formula & space group & case & method & computed band gap [eV] & measured \\
\hline
CsCl-type RuSi & Pm$\bar{3}$m, No. 221 & -4.5% [001] uniaxial strain & PBEsol & 0.00 & unstrained RuSi (P213): band gap 0.31 eV (activated resistivity) \\
NaCl-type TlBr & - & - & GW (G0W0@PBE) & 3.58 & TlBr (Pm-3m): band gap 2.63 eV (single crystal, luminescence excitation spectra) \\
K$_2$PbSnCl$_6$ & P4/mmm, No. 123 & - & HSE06 & 1.95 & - \\
C15 MgZn2 & Fd-3m & started as R32 & revTPSS & 0.00 & MgZn2 (phase not stated): band gap 0 eV (metallic, no gap) \\
Pb$_2$InVO$_6$ & P4/mmm, No. 123 & - & AM05 & 0.00 & - \\
Ga$_2$AlAs$_3$ & P3m1, No. 156 & P3m1-type order, 33% pairs of dissimilar atoms & HSE06@PBE & 1.16 & - \\
GaN & - & - & GW (G0W0@PBE) & 2.82 & band gap 3.4 eV (hexagonal) \\
ordered Hf$_{1.5}$Zr$_{0.5}$CN & I4/mmm, No. 139 & -0.75% (001) biaxial strain & r²SCAN & 0.00 & - \\